Calculated properties

| formula | space group | functional | result | expt. |
|---|---|---|---|---|
| YbVO4 | I41/amd | r²SCAN0 | lattice parameter a 7.009 Å; unit cell dimension c 6.206 Å | a = 7.043, c = 6.247 Å (powder) |
| Zn3P2S8 | P-4n2 | PBE0 | lattice parameter a 7.891 Å; unit cell dimension c 9.117 Å | a = 7.823, c = 9.053 Å (diffraction) |
| CdHgSBr | Cmmm | PBE0 | E_form -0.32 eV per atom | - |
| Ta2SrO6 | Pnma | vdW-DF2 | E_form -3.40 eV per atom | - |